Computed values

* SnTiAs2Se2 in Imm2, orthorhombic: DFT-PBE (remark: doubtful) lattice constant c 13.44 Å
* ScVCl6 in P-31m: DFT (LDA) net spin moment 0.25 μB/atom
* TiO2 in P6222: SevenNet-l3i5 (machine-learned potential) heat of formation -3.01 eV per atom [expt.: TiO2 (phase not stated): formation enthalpy = -944.7 kJ/mol (298 K)]
* Mg9GdPb4 intermetallic in I4/mcm, tetragonal: PBE+U highest spin moment of any atom 7.100 μB
* lead zirconium titanium oxide (Pb2ZrTiO6) in I4mm, tetragonal: MACE-MPA-0+D3(BJ) (machine-learned potential) volume per atom 13.7 A^3/atom
* PtAu intermetallic in Pm-3m, cubic: PW91 (remark: doubtful: it includes the strain energy of another functional's geometry) energy per atom referenced to the CuPt-type structure 90.46 meV atom⁻¹
* L11 AgSbTe2: PBEsol+D3(BJ) (remark: doubtful: it includes the strain energy of another functional's geometry) relative energy E_rel (reference: P4/mmm structure) -50.19 meV atom⁻¹
* orthorhombic GeS in Pnma, +2% uniaxial strain along [001]: rev-vdW-DF2 (remark: doubtful) hole eff. mass (directional harmonic avg.) 0.474 mₑ [expt.: unstrained GeS (orthorhombic layered, Pnma): hole mass = 2.44 m_e (along c, 77 K, ARPES)]
* zirconium silver zinc carbide (ZrAgZnC2) in I-4m2, tetragonal, biaxial ε∥ = -1.6%, (001) plane: PET-OMAD-S (machine-learned potential) lowest optical phonon frequency at Γ (imaginary shown as negative) 66.88 cm^-1
* lanthanum rhodium germanide (LaRhGe3) in I4mm, tetragonal, biaxial ε∥ = -1.2%, (110) plane: DFT (r2SCAN) volume per atom 19.6 A^3/atom
* RhCo intermetallic in P3m1, trigonal, P3m1 atomic arrangement with 38% mixed pairs: DFT-PBEsol electronic DOS in a window of about ±0.4 eV centered on the Fermi energy 1.321 states/eV per atom, spin polarisation near the Fermi level -16.81 %, highest spin moment of any atom 1.780 μB, energy relative to the ordered P63/mmc structure -4.126 meV atom⁻¹
* InS, sheet: PBE+D3(BJ)+SOC ionisation energy 6.31 eV
* SiWO5 in I4mm, tetragonal: DFT-PBEsol calculated band-gap energy 1.68 eV
* gallium antimonide (GaSb), [111] axis strained by +3%, remaining dimensions unchanged: MACE-MPA-0 (machine-learned potential) (remark: without LO-TO splitting) top zone-centre optical mode 193 cm^-1 [expt.: GaSb (F-43m): highest zone-centre phonon = 226 cm⁻¹ (by Raman scattering, on a bulk sample)]
* sodium niobium oxide (NaNbO3) in Amm2, orthorhombic, [010] axis strained by -3%, remaining dimensions unchanged: DFT-PBE effective mass of electrons 0.47 mₑ
* hafnium zirconium titanium sulfide (HfZr2TiS8) in P-4m2, tetragonal: DFT (r2SCAN) calculated band-gap energy 0.60 eV
* Sn2SeTe, sheet, ε_biax = +2% in plane: DFT-PBE (remark: doubtful) hole eff. mass (directional harmonic avg.) 0.092 mₑ
* NiAs-type SnCu in P63/mmc, +2.25% uniaxial strain along [0001]: DFT-PBEsol (remark: doubtful) strain energy per atom 4.766 meV atom⁻¹
* Zn2SSe in P-4m2, tetragonal, biaxial ε∥ = -1.5%, (110) plane: DFT-PBE effective mass of electrons 0.13 mₑ
* CsCl-type CuSc: DFT (LDA) bulk modulus K 108 GPa
* Ge3Si3N8 in C2, monoclinic, biaxial ε∥ = +1.5%, (100) plane: DFT-PBEsol largest Ge–ligand distance in the first coordination shell 1.872 Å, out-of-plane strain ε⊥ for the (100) orientation -1.705 %
* barium strontium oxide (Ba3SrO4) in Pm-3m, cubic: DFT (LDA) calculated band-gap energy 1.79 eV
* Pt3TiSSe7 in Pm, monoclinic, pressurized to 3 GPa: r2SCAN+D3(BJ) calculated band-gap energy 0.00 eV
* B1 CaS: GW (G₀W₀@PBE) calculated band-gap energy 4.26 eV [expt.: band gap = 4.43 eV (NaCl structure, 2 K, indirect, X-Gamma)]